DFT results

Q: What does HSE give for GaSbSe in Pbam?
A: The computed energy gap is 1.69 eV.

Q: What does r²SCAN give for Ge11Sc16Te in P-4?
A: The computed energy gap is 0.00 eV.

Q: What does HSE give for GePtSe in Pca2_1?
A: The computed energy gap is 0.91 eV.

Q: What does HSE give for Ca3MgSi4O12 in Ia-3?
A: The computed energy gap is 6.70 eV.

Q: What does HSE give for Ba5Nb2O10 in Cmc2_1?
A: The computed energy gap is 4.17 eV.

Q: What does r²SCAN give for AlFe3Sb3Ti3 in Imm2?
A: The computed energy gap is 0.89 eV.

Q: What does HSE give for Al4Li2MgTe8 in P-4?
A: The computed energy gap is 2.56 eV.

Q: What does r²SCAN give for W35C37H in P3m1 (spin polarization neglected)?
A: The computed energy gap is 0.00 eV.

Q: What does r²SCAN give for BaInLiMgSe4 in I-4?
A: The computed energy gap is 2.71 eV.

Q: What does HSE give for BaAgMnAlS4 in I-4?
A: The computed energy gap is 2.57 eV.

Task: estimate the HSE result for NaLiBi2O6 in P21/c.
Answer: computed energy gap 1.35 eV

Q: What does r²SCAN give for Ca4GeSi3 in Pmm2?
A: The computed energy gap is 0.00 eV.

Task: estimate the HSE result for Li3YI6 in C2.
Answer: computed energy gap 4.03 eV

Task: estimate the HSE06+D3 result for lead(II) oxide (PbO) in P4/ncc.
Answer: computed energy gap 2.30 eV
Experiment gives PbO (P4/nmm) a band gap of 1.94 eV (300 K, optical absorption).

Q: What does r²SCAN give for Hf3NiS6 in P31m?
A: The computed energy gap is 0.63 eV.

Task: estimate the HSE result for NSc3Zn in Pm-3m.
Answer: computed energy gap 0.00 eV